Simulation summary

Calculations on monoclinic BaSr₂Te₃ (space group C2/c, No. 15) with hybrid DFT (HSE06) yield an average volume per atom of 39.6 Å^3/atom.

Calculations on monoclinic Nb₂WS₆ (space group C2/m, No. 12) with rVV10 yield an average volume per atom of 19.9 Å^3/atom.

Calculations on monoclinic Sn₃SiSe₅O₃ (space group C2, No. 5) with DFT (r2SCAN) yield an average volume per atom of 23.8 Å^3/atom.

With PET-MAD-S 1.6 (machine-learned potential), we obtain for tetragonal Cs₂RuO₂Cl₄ (space group I4/mmm, No. 139) an average volume per atom of 28.6 Å^3/atom.

With DFT (PBEsol), we obtain for monoclinic SrTeF₆ (space group C2/m, No. 12) an average volume per atom of 22.1 Å^3/atom.

With EAM (force field), we obtain for trigonal Ta₂MoAl₈Ni (space group P3m1, No. 156) an average volume per atom of 16.4 Å^3/atom.

Calculations on Cd3Zn2S5 (space group C2) with DFT (PBEsol) yield an average volume per atom of 22.3 Å^3/atom.

Calculations on monoclinic Ti₆C₃SO (space group C2, No. 5) with DFT (PBEsol) yield an average volume per atom of 11.7 Å^3/atom.

Calculations on MoWRh6Al4 (space group I4/mmm) with optPBE-vdW yield an average volume per atom of 14.0 Å^3/atom.

Calculations on monoclinic SnGeBi₂Se₅ (space group Cm, No. 8) with hybrid DFT (HSE06) yield an average volume per atom of 29.4 Å^3/atom.

With N12, we obtain for cubic CdO (cadmium oxide) (space group Pm3̄n, No. 223) an average volume per atom of 20.0 Å^3/atom. As measured, CdO (Fm-3m) has a volume of 12.94 Å³/atom (diffraction).

With r2SCAN+rVV10, we obtain for cubic TiRuCoAl (space group F4̄3m, No. 216) an average volume per atom of 12.9 Å^3/atom.